Benchmark for C6H12N2O4Pd (P-1)

### Volume
| source | value | notes |
|---|---|---|
| r2SCAN+rVV10 | 8.28 Å³/atom | calculated |
| lab | 8.60 Å³/atom | 123 K, diffraction |